Calculated properties

Crystal, Symmetry, Theory, Result, observed
Pt2Mo-type MoNi₂, -, r2SCAN, volume per atom 12 Å³ per atom, -
CuMn₂ScSe₄, "P4₂/nmc, no. 137", PBE, maximum local magnetic moment 3.71 μB; magnetic polarization J 0.00 T; energetic preference for ferromagnetism over the lowest-lying alternative ordering -614 meV per magnetic atom, -
Ag₂CrF₆, "P4₂/mnm, no. 136", r²SCAN+U, density ρ 5.01 g cm⁻³; density of states at the Fermi level 0.525 per eV per atom, -
Ag₃MnO₄, "P4̄3n, no. 218", PBE, maximum local magnetic moment 1.28 μB; magnetic polarization J 0.00 T; energetic preference for ferromagnetism over the lowest-lying alternative ordering -30 meV per magnetic atom, -
Cs2KRhF6, Fm-3m, r2SCAN, volume per atom 19 Å³ per atom, -
VTcCl₆, "P2/m, no. 10", r²SCAN+U+rVV10, maximum local magnetic moment 2.25 μB; magnetic polarization J 0.00 T; abs((N_↑ − N_↓)/(N_↑ + N_↓)) at EF 0.0 %; energetic preference for ferromagnetism over the lowest-lying alternative ordering -54 meV per magnetic atom, -
Li₂ReAl, "P4/nmm, no. 129", r2SCAN, shear modulus 36 GPa; Young's modulus 86 GPa, -
CsAl₂NbO₆, "P1̄, no. 2", r2SCAN, formation energy from the elements -2.9 eV atom⁻¹, -
beta-RbCrCl₃, -, r²SCAN+U, calculated Eg^dir 1.42 eV, -
LaMnO(BO3), Pnma, r2SCAN, volume per atom 12 Å³ per atom, -
Na₂Ni₃O₆(O₂), "P1̄, no. 2", r²SCAN+U, maximum local magnetic moment 1.38 μB; magnetic polarization J 0.07 T; abs((N_↑ − N_↓)/(N_↑ + N_↓)) at EF 100 %; energetic preference for ferromagnetism over the lowest-lying alternative ordering -8 meV per magnetic atom, -
R-Nb₂O₅, -, HSE06, calculated Eg^dir 4.54 eV; density ρ 4.53 g cm⁻³; E_compound − E_competing phases -74 meV/atom, "Nb2O5 (orthorhombic, Pbam): band gap = 3.5 eV; Nb2O5 (phase not stated): density = 4.55 g/cm³"
GdPdZn, "P6̄2m, no. 189", PBE, maximum local magnetic moment 6.97 μB; magnetic polarization J 0.00 T; abs((N_↑ − N_↓)/(N_↑ + N_↓)) at EF 0.0 %; energetic preference for ferromagnetism over the lowest-lying alternative ordering -10 meV per magnetic atom, -
BaCa2Sb2, P-3m1, r²SCAN+rVV10, calculated bandgap energy 1.5 eV, -
Mn₇O₈, "Fm3̄m, no. 225", r²SCAN+U, "energy gain of noncollinear order over the lowest collinear state 0.0 meV per magnetic atom; noncollinear stabilization energy with the crystal structure held fixed 0.0 meV per magnetic atom; energy lowering from the most stable planar or collinear to a non-coplanar spin structure 0.0 meV per magnetic atom; energy lowering from the trial's own spin structure to the most stable one found, whether collinear or non-collinear 0.5 meV per magnetic atom; resultant moment per magnetic site with spin orientations relaxed 0.00 μB; μ₀M (noncollinearity allowed) 0.00 T", -
CsBiP2O7, Cm, r2SCAN, density ρ 4.38 g cm⁻³; E_compound − E_competing phases 52 meV/atom; E_coh 4.89 eV atom⁻¹, -
CaLaOCl3, Cmmm, r²SCAN+rVV10, total magnetic moment per atom 0.0 μB/atom, -
PbVO₃Cl, "Pnma, no. 62", r²SCAN+rVV10, total magnetic moment per atom 0.0 μB/atom, -
Ga2SO2(SO4)2F2, Cm, r²SCAN+rVV10, density ρ 3.10 g cm⁻³; E_compound − E_competing phases 50 meV/atom; E_coh 4.40 eV atom⁻¹, -
AgLuTe₂, "R3̄m, no. 166", r²SCAN+rVV10, total magnetic moment per atom 0.0 μB/atom, -
CaAl₂O₄, "P2₁/m, no. 11", r2SCAN, formation energy from the elements -3.3 eV atom⁻¹, "CaAl2O4 (monoclinic, P21/c): formation enthalpy = -2323 kJ/mol, or -3.439 eV/atom"
NbSeOF₇, "P1, no. 1", r²SCAN+D4, lattice energy UL 98.0 kJ mol⁻¹, -
KBaPtF₇, "P1, no. 1", r2SCAN, formation energy from the elements -2.7 eV atom⁻¹, -
BaLu2O4, Cmcm, PBE, calculated Eg^dir 2.86 eV, -
Hf6Ni8Ir8Si7, Fm-3m, "the learned potential PET-OMATPES, at its own relaxed structure and not DFT's", equilibrium volume predicted by a machine-learned interatomic potential 13.76 Å³ per atom; formation energy ΔEf with structures relaxed and evaluated by a machine-learned interatomic potential -0.861 eV atom⁻¹; MLIP energy above competing phases (MLIP-relaxed structures) 8 meV/atom, -
trirutile-type NiTa₂O₆, -, r2SCAN, volume per atom 11 Å³ per atom, volume = 11.33 Å³/atom (diffraction)
monoclinic RbTaO₃, -, PBE, density ρ 6.08 g cm⁻³; E_coh 6.27 eV atom⁻¹, -
NaCrOS, "I4₁md, no. 109", r2SCAN, volume per atom 14 Å³ per atom, -
Mn₅(AsF₆)₂F₁₈, "P1̄, no. 2", r²SCAN+U, energy required to liberate one F₂ molecule 2.15 eV per molecule; first-stage gravimetric F₂ release capacity 9.6 %, -
Th₃Zn₂Sn₄, "I4̄2d, no. 122", r2SCAN, density ρ 9.21 g cm⁻³; E_compound − E_competing phases 49 meV/atom; E_coh 4.27 eV atom⁻¹; density of states at the Fermi level 0.19 per eV per atom, -
K₂Co(HPO₃)₂·2H₂O, "C2/m, no. 12", r2SCAN, density ρ 2.52 g cm⁻³; E_compound − E_competing phases 64 meV/atom; E_coh 4.22 eV atom⁻¹, -
Hf₃Ta₂Si₃B, "P6₃/mcm, no. 193", r2SCAN, density ρ 11.65 g cm⁻³; E_coh 6.97 eV atom⁻¹; density of states at the Fermi level 0.26 per eV per atom, -